compound  symmetry  case  theory  volume [Å³ per atom]  measured
Mg4LaZn  Pmma  -  DFT-PBEsol  23.6  -
CdNaBr₃  R3̄  -  DFT-r2SCAN  29.2  -
C₆Cl₆  P2₁/c  biaxially strained by +0.5% in the (100) plane  r²SCAN+D3(BJ)-ATM  18.6  -
C₂₈H₁₂F₄N₄O₂S₂  P1̄  under 1 GPa  PET-MAD-S 1.6+D3(BJ) (machine-learned potential)  10.5  C28H12F4N4O2S2 (P-1) at ambient pressure: volume 11.58 Å³/atom (298 K, diffraction)
KCsTeSe  P3m1  -  DFT-r2SCAN  44.9  -
AlAuMg₂Te₄  I4̄2m  -  optPBE-vdW  32.8  -
Al₇GaP₂As₆  Pm  biaxially strained by -1% in the (100) plane  PET-MAD-S 1.6+D3(BJ) (machine-learned potential)  21.7  -
AlCo₂Nd₂  Immm  under 5 GPa  DFT-PBEsol  17.0  -